Computed values

According to GGA-PBE, GaInN2 [P3m1] has a volume of 14.1 Å^3/atom. According to GGA-PBEsol, MgZnPI [P3m1] (-0.8% (0001) biaxial strain) has a lattice strain perpendicular to the (0001) planes of 0.443 %. At the MACE-MPA-0 (machine-learned potential) level, HfTi7Si8 [Pm] (-0.5% strain applied along the [010] axis) shows an E(ε) − E(0) of 0.226 meV/atom and a uniaxial normal stress (compression negative) of -0.947 GPa. At the GGA-PBEsol level, vaesite (NiS2) shows a density of states within about 0.4 eV of the Fermi energy of 0.722 states/eV per atom. According to MS2, GeSi4C5 [I-4] (remark: doubtful) has an average electron effective mass of 0.30 m_e. According to SevenNet-l3i5+D3(BJ) (machine-learned potential), MgZn3S4 [Cm] has a formation energy of -1.02 eV/atom. At the PBE+D3(BJ) level, HfSSe [P3m1] shows an isotropic shear modulus μ (Hill approximation) of 27.28 GPa, a VRH Young's modulus of 66.08 GPa, an elastic stiffness constant C11 of 132.8 GPa, an elastic stiffness constant C12 of 25.58 GPa and an elastic stiffness constant C13 of 8.55 GPa. According to MACE-MPA-0 (machine-learned potential), CuZn4 [C2/m] has a formation energy of -0.04 eV/atom. At the DFT-LDA level, In5P4As [R3m] shows a computed minimum direct energy gap of 0.279 eV. In experiments on SrTiO3 (Pm-3m), the shear modulus is 116.8 GPa, the Young's modulus is 285 GPa, the C11 is 318.1 GPa (single crystal, 293 K, ultrasonic), the C12 is 104 GPa (cubic perovskite, resonant ultrasound spectroscopy) and the C44 is 123.6 GPa (single crystal, 293 K, ultrasonic). At the GGA-PBEsol level, cubic SrTiO3 [Pm-3m] shows an isotropic shear modulus μ (Hill approximation) of 117.4 GPa, a VRH Young's modulus of 290.6 GPa, an elastic stiffness constant C11 of 348.5 GPa, an elastic stiffness constant C12 of 103.2 GPa and an elastic stiffness constant C44 of 114.0 GPa. According to GGA-PBEsol, InAl5P6 [Pmm2] has a volume of 21.2 Å^3/atom. At the SCAN level, HfTiO4 [Pmn2_1] (at 20 GPa) shows a volume of 10.5 Å^3/atom.